We ran GGA-PBEsol on Sr2MgZnP2F2 [P-4m2] (1 + 1 superlattice) and found that its mean electron mass is 0.37 electron masses. When isoferroplatinum (FePt<sub>3</sub>) is calculated with HSE (remark: not the ground state), the theoretical band gap is 0.00 eV. In the lab, NbPd3 (I4/mmm) shows a volume of 14.90 Å³/atom (diffraction). We ran MACE-MPA-0 (machine-learned potential) on orthorhombic NbPd<sub>3</sub> [Pmmn] and found that its volume is 15.7 Å³ per atom. We ran GGA-PBEsol on ScGaNb2O8 [P2] (1 + 1 superlattice) (remark: doubtful) and found that its hole mass (harmonic mean over directions) is 2.158 m_e. When tetragonal LaCoGe<sub>3</sub> [I4mm] is calculated with PBEsol+DMFT, the largest lasting moment of a d shell in the paramagnet is 0.093 μB, the largest instantaneous moment of a d shell is 1.367 μB and the mass enhancement of the quasiparticles is 1.138. We ran PET-OMat-S (machine-learned potential) on Sn3SSeTe [Imm2, orthorhombic] and found that its highest zone-centre vibration of the computed cell is 163.4 cm⁻¹. We ran revTPSS on SnGeSeTe [R3m] and found that its hole mass (harmonic mean over directions) is 0.171 m_e. When trigonal TiNbC [P3m1] ((1,1) superlattice) is calculated with GGA-PBEsol, the volume is 13.2 Å³ per atom. We ran PET-OMat-S (machine-learned potential) on wurtzite-derived Zn2SbN3 [Cmc21] and found that its volume is 13.4 Å³ per atom. When monoclinic MoNi<sub>3</sub>Cu<sub>2</sub>Pd<sub>2</sub> [Pm] ((2,2) superlattice) is calculated with PET-OMat-S (machine-learned potential), the shear modulus (Hill average) is 60.41 GPa, the Young's modulus (Hill average) is 163.1 GPa, the Poisson's ratio (Hill average) is 0.349, the longitudinal speed of sound in a polycrystal is 5.135 km/s, the transverse speed of sound in a polycrystal is 2.470 km/s and the elastic Debye temperature is 353.1 K. We ran PET-MAD-S 1.6 (machine-learned potential) on monoclinic ordered Hg<sub>0.5</sub>Zn<sub>0.5</sub>S [Cm] and found that its bulk modulus is 64 GPa. We ran r²SCAN on monoclinic MoCoNi<sub>3</sub> [Cm] and found that its net moment is 0.44 μB per atom.